Task: estimate the CHGNet 0.3.0 (machine-learned potential) result for the (010) surface of GeN4Si2 (space group P21/m) (5.9 Å film).
Answer: specific surface energy 1.85 J m-2

Task: estimate the DFT-PBEsol result for the (10-10) surface of MnZnSe2 (space group P-3m1) (6.5 Å film).
Answer: work function Φ 4.91 eV

Q: What does PBE+D3(BJ) give for a sheet of Ga2TeSe (space group R3m) (2 layers)?
A: The mean NN distance is 2.512 Å, the z_max − z_min of the atomic positions is 13.00 Å and the average interlayer spacing is 8.115 Å.

Task: estimate the DFT-PBE result for a neutral Ru monovacancy in BaP2Ru2 (space group I4/mmm) (25-atom cell).
Answer: mean density of states in a window of roughly ±0.4 eV centred on EF 0.425 states/eV per atom

Q: What does DFT-PBEsol give for Ga3AsP2O12 (space group C2)?
A: The G_VRH is 24.36 GPa, the isotropic Young's modulus in the Voigt–Reuss–Hill (VRH) scheme is 59.71 GPa, the ω_max(Γ) of the simulation cell is 1149 cm-1, the energy relative to the composition-weighted average of GaPO4 and GaAsO4 in their P3121 forms is 1.114 meV/atom, the Poisson's ratio from the Hill-averaged bulk and shear moduli is 0.226 and the polycrystalline longitudinal sound velocity is 4.287 km s⁻¹.

Q: What does PBE+D3(BJ) give for ordered In0.5Ga0.5Se (space group Cm)?
A: The lattice constant a is 33.25 Å, the cell parameter along the b axis is 3.894 Å, the length of lattice vector c is 6.754 Å, the calculated density is 5.312 g cm⁻³, the mean NN distance is 2.541 Å and the β (conventional cell) is 101.7 deg.

Q: What does optB86b-vdW give for a substitutional Bi impurity at the Ti site in a sheet of MoTe4Ti (25% Bi)?
A: The mean density of states in a window of roughly ±0.4 eV centred on EF is 0.611 states/eV per atom.

Q: What does DFT-PBE give for the (110) surface of rock salt lead selenide (10.8 Å film) (remark: doubtful: it includes the strain energy of another functional's geometry)?
A: The specific surface energy is 0.40 J m-2.

Task: estimate the DFT-PBE result for Pb8SSe3Te4 (space group C2/m).
Answer: enthalpy of formation -0.49 eV per atom

Q: What does DFT (LDA) give for MgS4SiZn (space group Imma) (remark: doubtful: it includes the strain energy of another functional's geometry)?
A: The enthalpy of formation is -0.86 eV per atom.

Q: What does BLYP give for CN5Ti6 (space group P2/m)?
A: The mean density of states in a window of roughly ±0.4 eV centred on EF is 0.390 states/eV per atom.

Task: estimate the DFT-PBE result for the (100) surface of Au3Ti (space group I4/mmm) (8.5 Å film).
Answer: mean density of states in a window of roughly ±0.2 eV centred on EF 0.733 states/eV per atom, spin polarization near EF 18.33 % and maximum local spin moment 0.370 μ_B

Q: What does DFT (r2SCAN) give for β-Cu2HgI4 (space group I-42m)?
A: The average volume per atom is 33.4 Å^3/atom.
In the lab, Cu2HgI4 (I-42m) shows a volume of 32.45 Å³/atom (diffraction).

Q: What does DFT-PBE give for lanthanum scandate (space group P21/m)?
A: The effective mass of electrons is 0.73 m0.

Q: What does optB86b-vdW give for S2Se2SnTa (space group Pm)?
A: The mean density of states in a window of roughly ±0.2 eV centred on EF is 0.416 states/eV per atom.

Q: What does CHGNet 0.3.0 (machine-learned potential) give for orthorhombic Ag3Sn?
A: The average volume per atom is 19.5 Å^3/atom.
As measured, it has a volume of 18.49 Å³/atom (diffraction).

Task: estimate the DFT-PBE result for a substitutional Ti impurity at the Sc site in Nb3Re2Sc (space group Cm) (1 in 6).
Answer: mean density of states in a window of roughly ±0.4 eV centred on EF 0.598 states/eV per atom

Task: estimate the MACE-MPA-0 (machine-learned potential) result for BiNa2O4Sb (space group C2).
Answer: shear sound speed (polycrystalline) 1.984 km s⁻¹ and θD^el 259.8 K

Task: estimate the DFT (LDA) result for a 2D form of Janus PtSSe (1 layer) (remark: doubtful: it includes the strain energy of another functional's geometry).
Answer: enthalpy of formation -0.32 eV per atom

Q: What does DFT-PBEsol give for the (11-20) surface of CsInO2 (space group P63/mmc) (6.8 Å film)?
A: The EA is 2.08 eV.

Task: estimate the PBE+D3(BJ) result for a sheet of Al5InGa2Se8.
Answer: effective mass of electrons 0.54 m0

Q: What does DFT-PBEsol give for B substituting for C (site 1 of 4) in GeSi3C4 (space group P3m1) (1 in 16)?
A: The substitutional energy is 1.91 eV.

Task: estimate the DFT (r2SCAN) result for the (11-20) surface of PbSeSnTe (space group R3m) (8.8 Å film).
Answer: mean NN distance 2.853 Å, distance between the top and bottom atomic planes of the slab 6.838 Å and shortest interatomic distance 2.763 Å

Task: estimate the PET-OMAD-S (machine-learned potential) result for RhAuPb4 (space group I422).
Answer: C44 14.78 GPa, Poisson's ratio from the Hill-averaged bulk and shear moduli 0.381, polycrystalline longitudinal sound velocity 2.731 km s⁻¹, shear sound speed (polycrystalline) 1.200 km s⁻¹ and θD^el 141.0 K